SrYAg (space group No. 107)
functional: r2SCAN
plasma frequency: 2.80 eV
rms electron group velocity at E$_F$: 3.78 ×10⁵ m/s
ρ$_{0λ}$ product: 26.2 ×10⁻¹⁶ Ω m²
smallest principal plasma frequency: 2.00 eV
maximum plasma frequency: 3.12 eV
ρ × λ (best axis): 22.1 ×10⁻¹⁶ Ω m²

FeNiRh$_4$Al$_2$ (space group No. 123)
functional: r2SCAN
plasma frequency: 4.24 eV
rms electron group velocity at E$_F$: 6.70 ×10⁵ m/s
ρ$_{0λ}$ product: 23.3 ×10⁻¹⁶ Ω m²
smallest principal plasma frequency: 4.03 eV
maximum plasma frequency: 4.34 eV
ρ × λ (best axis): 20.8 ×10⁻¹⁶ Ω m²

Er2Co7B3 (space group P6/mmm)
functional: r2SCAN
plasma frequency: 2.20 eV
rms electron group velocity at E$_F$: 2.38 ×10⁵ m/s
ρ$_{0λ}$ product: 28.1 ×10⁻¹⁶ Ω m²
smallest principal plasma frequency: 1.86 eV
maximum plasma frequency: 2.75 eV
ρ × λ (best axis): 23.1 ×10⁻¹⁶ Ω m²

Ca$_{12}$AgZn$_6$ (space group No. 204)
functional: r2SCAN
plasma frequency: 2.24 eV
degree of transport spin polarisation: 15 %

Ba$_2$FePdO$_6$ (space group No. 225)
functional: r2SCAN+U
plasma frequency: 1.18 eV
rms electron group velocity at E$_F$: 1.24 ×10⁵ m/s
ρ$_{0λ}$ product: 45.9 ×10⁻¹⁶ Ω m²
degree of transport spin polarisation: -100 %

SrCa4Zn (space group P4/mmm)
functional: r2SCAN
plasma frequency: 2.70 eV
rms electron group velocity at E$_F$: 4.23 ×10⁵ m/s
ρ$_{0λ}$ product: 33.0 ×10⁻¹⁶ Ω m²
smallest principal plasma frequency: 1.20 eV
maximum plasma frequency: 3.19 eV
ρ × λ (best axis): 24.7 ×10⁻¹⁶ Ω m²

La$_4$Mg$_3$Al (space group No. 123)
functional: r2SCAN
plasma frequency: 2.33 eV
rms electron group velocity at E$_F$: 2.84 ×10⁵ m/s
ρ$_{0λ}$ product: 29.3 ×10⁻¹⁶ Ω m²
smallest principal plasma frequency: 1.77 eV
maximum plasma frequency: 2.56 eV
ρ × λ (best axis): 23.6 ×10⁻¹⁶ Ω m²

Ba$_2$Ti$_2$Fe$_2$As$_4$O (space group No. 139)
functional: r2SCAN
plasma frequency: 1.96 eV
rms electron group velocity at E$_F$: 3.88 ×10⁵ m/s
ρ$_{0λ}$ product: 51.9 ×10⁻¹⁶ Ω m²
smallest principal plasma frequency: 0.88 eV
maximum plasma frequency: 2.32 eV
ρ × λ (best axis): 37.1 ×10⁻¹⁶ Ω m²
expt.: plasma energy = 2.68 eV (single crystal, in the basal plane, 300 K, Reflectance)

Ba2Ir2GeSi (space group P4mm)
functional: r2SCAN+rVV10
plasma frequency: 2.22 eV
rms electron group velocity at E$_F$: 3.33 ×10⁵ m/s
ρ$_{0λ}$ product: 35.5 ×10⁻¹⁶ Ω m²
smallest principal plasma frequency: 1.39 eV
maximum plasma frequency: 2.54 eV
ρ × λ (best axis): 28.5 ×10⁻¹⁶ Ω m²

BaSrInGa (space group No. 216)
functional: r2SCAN
plasma frequency: 0.70 eV
rms electron group velocity at E$_F$: 3.84 ×10⁵ m/s
ρ$_{0λ}$ product: 431 ×10⁻¹⁶ Ω m²
degree of transport spin polarisation: 95 %

BiU$_2$O$_2$ (space group No. 139)
functional: r2SCAN
plasma frequency: 1.45 eV
rms electron group velocity at E$_F$: 1.56 ×10⁵ m/s
ρ$_{0λ}$ product: 40.4 ×10⁻¹⁶ Ω m²
smallest principal plasma frequency: 1.01 eV
maximum plasma frequency: 1.63 eV
ρ × λ (best axis): 33.4 ×10⁻¹⁶ Ω m²

BaCa2Ag2 (space group I4/mmm)
functional: r2SCAN
plasma frequency: 2.91 eV
rms electron group velocity at E$_F$: 4.74 ×10⁵ m/s
ρ$_{0λ}$ product: 29.0 ×10⁻¹⁶ Ω m²
smallest principal plasma frequency: 2.16 eV
maximum plasma frequency: 3.22 eV
ρ × λ (best axis): 23.8 ×10⁻¹⁶ Ω m²

Sr$_5$MgZn$_2$ (space group No. 140)
functional: r2SCAN
plasma frequency: 1.70 eV
rms electron group velocity at E$_F$: 2.10 ×10⁵ m/s
ρ$_{0λ}$ product: 38.8 ×10⁻¹⁶ Ω m²
smallest principal plasma frequency: 1.45 eV
maximum plasma frequency: 1.81 eV
ρ × λ (best axis): 34.7 ×10⁻¹⁶ Ω m²

Y$_2$ScZnC (space group No. 123)
functional: r2SCAN
plasma frequency: 1.55 eV
rms electron group velocity at E$_F$: 1.79 ×10⁵ m/s
ρ$_{0λ}$ product: 43.1 ×10⁻¹⁶ Ω m²
smallest principal plasma frequency: 1.31 eV
maximum plasma frequency: 1.94 eV
ρ × λ (best axis): 31.6 ×10⁻¹⁶ Ω m²

Eu$_2$Ni$_2$Br (space group No. 187)
functional: r2SCAN
plasma frequency: 2.50 eV
rms electron group velocity at E$_F$: 3.61 ×10⁵ m/s
ρ$_{0λ}$ product: 34.8 ×10⁻¹⁶ Ω m²
smallest principal plasma frequency: 0.78 eV
maximum plasma frequency: 3.02 eV
ρ × λ (best axis): 24.2 ×10⁻¹⁶ Ω m²

Sr$_8$CuIn$_2$ (space group No. 12)
functional: r2SCAN
plasma frequency: 1.24 eV
rms electron group velocity at E$_F$: 1.94 ×10⁵ m/s
ρ$_{0λ}$ product: 68.0 ×10⁻¹⁶ Ω m²
smallest principal plasma frequency: 0.95 eV
maximum plasma frequency: 1.46 eV
ρ × λ (best axis): 54.0 ×10⁻¹⁶ Ω m²

Sr$_4$RhGe (space group No. 15)
functional: r2SCAN
plasma frequency: 1.38 eV
rms electron group velocity at E$_F$: 3.00 ×10⁵ m/s
ρ$_{0λ}$ product: 88.4 ×10⁻¹⁶ Ω m²
smallest principal plasma frequency: 0.78 eV
maximum plasma frequency: 1.91 eV
ρ × λ (best axis): 55.0 ×10⁻¹⁶ Ω m²

La$_2$Zn$_2$I (space group No. 166)
functional: r2SCAN+rVV10
plasma frequency: 1.06 eV
rms electron group velocity at E$_F$: 2.12 ×10⁵ m/s
ρ$_{0λ}$ product: 98.1 ×10⁻¹⁶ Ω m²
smallest principal plasma frequency: 0.71 eV
maximum plasma frequency: 1.20 eV
ρ × λ (best axis): 79.7 ×10⁻¹⁶ Ω m²

V$_3$PtC (space group No. 166)
functional: r2SCAN
plasma frequency: 2.24 eV
rms electron group velocity at E$_F$: 2.59 ×10⁵ m/s
ρ$_{0λ}$ product: 27.0 ×10⁻¹⁶ Ω m²
smallest principal plasma frequency: 2.19 eV
maximum plasma frequency: 2.27 eV
ρ × λ (best axis): 26.2 ×10⁻¹⁶ Ω m²

triclinic Ba6AgN3 (space group P-1)
functional: r2SCAN+rVV10
plasma frequency: 0.79 eV
rms electron group velocity at E$_F$: 1.74 ×10⁵ m/s
ρ$_{0λ}$ product: 149 ×10⁻¹⁶ Ω m²
smallest principal plasma frequency: 0.44 eV
maximum plasma frequency: 1.07 eV
ρ × λ (best axis): 82.6 ×10⁻¹⁶ Ω m²

VTe$_2$ (space group No. 194)
functional: r2SCAN+rVV10
plasma frequency: 2.29 eV
rms electron group velocity at E$_F$: 3.43 ×10⁵ m/s
ρ$_{0λ}$ product: 38.8 ×10⁻¹⁶ Ω m²
smallest principal plasma frequency: 1.68 eV
maximum plasma frequency: 2.54 eV
ρ × λ (best axis): 30.4 ×10⁻¹⁶ Ω m²

Y$_5$InSi$_2$ (space group No. 140)
functional: r2SCAN
plasma frequency: 1.60 eV
rms electron group velocity at E$_F$: 2.24 ×10⁵ m/s
ρ$_{0λ}$ product: 47.2 ×10⁻¹⁶ Ω m²
smallest principal plasma frequency: 1.12 eV
maximum plasma frequency: 1.80 eV
ρ × λ (best axis): 38.4 ×10⁻¹⁶ Ω m²

Y$_4$ZnPTe$_2$ (space group No. 10)
functional: r2SCAN+rVV10
plasma frequency: 2.02 eV
rms electron group velocity at E$_F$: 2.98 ×10⁵ m/s
ρ$_{0λ}$ product: 39.6 ×10⁻¹⁶ Ω m²
smallest principal plasma frequency: 1.91 eV
maximum plasma frequency: 2.12 eV
ρ × λ (best axis): 37.1 ×10⁻¹⁶ Ω m²

Sc$_3$SiN (space group No. 63)
functional: r2SCAN
plasma frequency: 3.11 eV
rms electron group velocity at E$_F$: 3.27 ×10⁵ m/s
ρ$_{0λ}$ product: 19.3 ×10⁻¹⁶ Ω m²
smallest principal plasma frequency: 1.47 eV
maximum plasma frequency: 4.92 eV
ρ × λ (best axis): 8.55 ×10⁻¹⁶ Ω m²